Computed values

| crystal | space group | system | method | remark | result | lab value |
|---|---|---|---|---|---|---|
| Ca4Ni4Si3Ge | R3 | - | HSE06 | - | enthalpy of formation -0.55 eV per atom | - |
| Ta4GaB | P4/mcc | - | PBEsol | - | enthalpy of formation -0.45 eV per atom | - |
| orthorhombic Cs3SbO4 | Imm2 | - | DD-r²SCANH | - | theoretical minimum vertical band gap 6.216 eV | - |
| cubic PdSe2 | - | under 15 GPa pressure | r²SCAN+SOC | - | cell volume per atom 17.9 Å³ per atom | PdSe2 (Pbca) at ambient pressure: volume = 21.20 Å³/atom (diffraction) |
| orthorhombic CsPbI3 | Cmcm | biaxially strained by +1.6% in the (001) plane | WC | - | strain energy E_s 0.959 meV per atom; average in-plane stress (tensile positive) 0.323 GPa | - |
| orthorhombic Ca2Al3Ga5 | Amm2 | biaxially strained by +3% in the (010) plane | BLYP | - | density of states within about 0.2 eV of the Fermi energy 0.235 states/eV per atom | - |
| SnNS3 | R-3 | - | LDA | doubtful | density of states within about 0.2 eV of the Fermi energy 0.246 states/eV per atom | - |
| hexagonal ZrAgZn | P-62m | strained +1.2% in shear between [0001] and [1-100] | HSE06 | - | density of states within about 0.2 eV of the Fermi energy 0.606 states/eV per atom; strain energy E_s 0.442 meV per atom; shearing stress 0.632 GPa | - |
| hexagonal TiMnIr6 | P-6m2 | - | rev-vdW-DF2 | doubtful: it includes the strain energy of another functional's geometry | enthalpy of formation -0.41 eV per atom | - |
| B2 MnPd | Pm-3m | - | r2SCAN | not the ground state | density of states within about 0.2 eV of the Fermi energy 0.508 states/eV per atom; degree of spin polarisation around E_F -46.30 %; maximum spin magnetic moment on a single atom 4.238 Bohr magnetons; atomic orbital magnetic moment (most magnetic element) 0.000 Bohr magnetons | MnPd (P4/mmm): ordered moment = 4.4 μB (for Mn, neutron diffraction) |
| monoclinic Ir8Ni3 | C2/m | +1.5% uniaxial strain parallel to [001] | r2SCAN | - | maximum first-shell bond length around nickel 2.728 Å; average strain perpendicular to the loading direction -0.491 % | - |
| tetragonal Ir2CoNiAl4 | P4/mmm | - | HSE06 | doubtful: it includes the strain energy of another functional's geometry | enthalpy of formation -0.87 eV per atom | - |
| trigonal TiWN2 | P3m1 | +1.6% uniaxial strain parallel to [1-100] | PBEsol | - | theoretical band gap 0.00 eV | - |
| tetragonal Mn2FeInN | P4/mmm | - | HLE17 | - | net magnetic moment μ 1.68 μB per atom | - |
| trigonal NbHf2Se2Te4 | P3m1 | - | HSE06 | doubtful: it includes the strain energy of another functional's geometry | enthalpy of formation -0.81 eV per atom | - |
| tetragonal Ca2CrO4 | I4/mmm | - | PBEsol+SOC | - | theoretical band gap 0.00 eV | - |